DFT results

## rhombohedral Fe3Co2Ir3 (#166)
DFT (r2SCAN) results
density: 13.71 g/cm³
energy above competing phases: 58 meV/atom
cohesive energy: 5.71 eV/atom
states at Fermi level: 0.58 per eV per atom

## tetragonal Cu2In3Sn (#129)
DFT (r2SCAN) results
formation energy: -0.04 eV/atom

## trigonal SrZn2Sb2 (#164)
r2SCAN+rVV10 results
shear modulus: 17 GPa
Young's modulus: 45 GPa

## Hf2ZrGeO8 (I-42m)
PBE0 results
band gap by PBE0: 6.78 eV

## tetragonal Ag2CuSbTe4 (#121)
r2SCAN+rVV10 results
density: 6.16 g/cm³
energy above competing phases: 78 meV/atom
cohesive energy: 2.92 eV/atom
states at Fermi level: 0.32 per eV per atom

## rhombohedral V2IrC (#166)
DFT (r2SCAN) results
volume: 11.4 Å³/atom

## trigonal WMo2Se2S4(0001) surface (#156)
r2SCAN+rVV10 results
surface energy: 0.18 J/m2

## monoclinic LaBi3Te6 (#12), temperature: 900, bands: hse06, carriers: electrons, doping: 19
AMSET without the carriers' screening of phonons (r2SCAN's bands fitted to HSE06's, with spin-orbit coupling) results
share of polar phonons in the pure crystal's scattering of electrons at 900 K: 92 %
rate at which polar phonons scatter electrons in the pure crystal at 900 K: 203.9 per ps
Seebeck coefficient with 10¹⁹ electrons per cm³ at 900 K by AMSET: -278 μV/K

## hexagonal Rb5CuAs2 (#194)
r2SCAN+rVV10 results
volume: 36.7 Å³/atom

## ReB2-type RuB2
DFT (r2SCAN) results
net magnetic moment: 0.00 μB/atom

## monoclinic K2SnSi3O9·H2O(010) surface (#14)
DFT (r2SCAN) results
remark: perhaps lowered by a distortion
surface energy: 1.06 J/m2

## rhombohedral Sn2P2S6(0001) surface (#148)
r2SCAN+rVV10 results
surface energy: 0.12 J/m2

## VWSe2S2 (P-6m2)
r2SCAN+rVV10 results
remark: the magnetic order is undecided
net magnetic moment: 0.17 μB/atom

## Be2SiS4 (I-42m), temperature: 300
Boltzmann equation in PET-MAD, on a structure that the potential relaxed and DFT didn't results
mean lattice thermal conductivity at 300 K by the Boltzmann equation in a learned potential: 37.36 W/(m K)
lattice thermal conductivity in its best direction at 300 K by the Boltzmann equation in a learned potential: 47.53 W/(m K)
lattice thermal conductivity in its worst direction at 300 K by the Boltzmann equation in a learned potential: 32.27 W/(m K)
ratio of the best direction's lattice thermal conductivity to the worst's at 300 K by the Boltzmann equation in a learned potential: 1.47
mean lattice thermal conductivity with one isotope of each element at 300 K by the Boltzmann equation in a learned potential: 38.71 W/(m K)
mean width of the phonons, as a share of their frequency, at 300 K by the Boltzmann equation in a learned potential: 0.42 %

## orthorhombic BaPbSi2O6 (#63)
DFT (r2SCAN) results
formation energy: -2.82 eV/atom

## ScVC2 (Pnma)
DFT (r2SCAN) results
formation energy: -0.56 eV/atom

## rhombohedral ErCu3FeTi3O12 (#148), temperature: 300
hybrid DFT (HSE06) results
remark: without scattering by spins
lattice thermal conductivity in its best direction at 300 K by the Boltzmann equation in HSE06: 2.37 W/(m K)
mean lattice thermal conductivity with one isotope of each element at 300 K by the Boltzmann equation in HSE06: 2.32 W/(m K)
lattice thermal conductivity along a at 300 K by the Boltzmann equation in HSE06: 2.37 W/(m K)
lattice thermal conductivity along b at 300 K by the Boltzmann equation in HSE06: 2.37 W/(m K)
lattice thermal conductivity along c at 300 K by the Boltzmann equation in HSE06: 2.21 W/(m K)

## pyrite-type SiP2, start: r²SCAN
G0W0 from r2SCAN results
lifetime of electrons at 2 eV by G0W0: 15.5 fs
inelastic mean free path of electrons at 2 eV by G0W0: 8.4 nm
lifetime of holes at 2 eV by G0W0: 13.2 fs
inelastic mean free path of holes at 2 eV by G0W0: 6.1 nm
inelastic mean free path of electrons at 5 eV by G0W0: 2.5 nm

## monoclinic CuCrS2 (#11)
r2SCAN+rVV10 results
density: 4.64 g/cm³
energy above competing phases: 42 meV/atom
cohesive energy: 4.25 eV/atom

## Ti2B2C (R-3m)
DFT (r2SCAN) results
bulk modulus: 256 GPa

## NbCuSi (Pnma)
DFT (r2SCAN) results
volume: 13.9 Å³/atom

## orthorhombic CaAl (#63)
r2SCAN+rVV10 results
volume: 27.1 Å³/atom

## BaZnSiS4 (Ama2)
r2SCAN+rVV10 results
density: 3.46 g/cm³
energy above competing phases: 10 meV/atom
cohesive energy: 4.40 eV/atom

## cristobalite-like BPO4
r2SCAN+rVV10 results
volume: 10.3 Å³/atom
measured: volume = 10.38 Å³/atom (diffraction)

## orthorhombic LaRu2RhB2 (#65), gap: HSE06
Meep, on r2SCAN results
mask's difference in best focus between two pitches: 5.6 nm
contrast of the mask's dense lines: 96.0 %

## Be3SiO5 (P21)
DFT (r2SCAN) results
formation energy: -2.93 eV/atom

## tetragonal Hg4Zn (#139)
vdW-DF-cx results
calculated band gap: 0.00 eV

## tetragonal BaLa2O2F4 (#139)
DFT (r2SCAN) results
bulk modulus: 95 GPa

## monoclinic Tl2Cu2Mo9Se11 (#15), temperature: 300
Boltzmann equation in PET-MAD, on a structure that the potential relaxed and DFT didn't results
share of the lattice thermal conductivity that is tunnelling between modes at 300 K by the Boltzmann equation in a learned potential: 22.74 %
share of the heat-carrying phonons' scattering that is by four-phonon collisions at 300 K by the Boltzmann equation in a learned potential: 11.7 %
free path beyond which half of the heat is carried at 300 K by the Boltzmann equation in a learned potential: 36.9 nm
lattice thermal conductivity along a at 300 K by the Boltzmann equation in a learned potential: 0.79 W/(m K)
lattice thermal conductivity along b at 300 K by the Boltzmann equation in a learned potential: 0.69 W/(m K)
lattice thermal conductivity along c at 300 K by the Boltzmann equation in a learned potential: 0.97 W/(m K)

## tetragonal MgAl4 (#139)
DFT (r2SCAN) results
bulk modulus: 78 GPa

## orthorhombic CsMgAlF6 (#74), temperature: 300
DFT (r2SCAN) results
lattice thermal conductivity along c at 300 K by the Boltzmann equation in r2SCAN: 1.92 W/(m K)

## schafarzikite-type ZnSb2O4, temperature: 300
DFT (r2SCAN) results
lattice thermal conductivity along c at 300 K by the Boltzmann equation in r2SCAN: 2.76 W/(m K)